bcc potassium, +2% uniaxial strain along [110] / PBE+D4 / volume: 70.6 Å³ per atom [experiment: unstrained K (Im-3m): volume 71.77 Å³/atom (66 K, diffraction)]
RhAl3 (P-6m2) / DFT (r2SCAN) / volume: 15.1 Å³ per atom